DFT-r2SCAN run on B2 nickel monoaluminide (Pm-3m), ε_[001] = -0.8%, uniaxial finished: density of states within about 0.2 eV of the Fermi level = 0.397 states/eV per atom, mean Fermi velocity = 7.626 10⁵ m/s, energy relative to the unstrained cell = 0.166 meV/atom, uniaxial stress, positive in tension = -0.566 GPa
DFT (LDA) run on SnO (Pmn21) finished: energy of formation = -1.44 eV per atom [observed: SnO (P4/nmm): formation enthalpy -285.8 kJ/mol (298 K)]
HSE06@PBE run on SnZnO2 (P4/nmm) finished: calculated smallest direct gap = 2.054 eV
DFT-PBE run on α-sodium iridate, ε_[100] = +0.75%, uniaxial finished: density of states within about 0.4 eV of the Fermi level = 0.470 states/eV per atom, spin polarisation near the Fermi level = -42.16 %, largest spin moment on one atom = 0.608 μB, energy relative to the unstrained cell = 0.210 meV/atom, uniaxial stress, positive in tension = 1.081 GPa [observed: unstrained Na2IrO3 (C2/m): ordered moment 0.22 μB (single crystal, for Ir, single-crystal neutron diffraction)]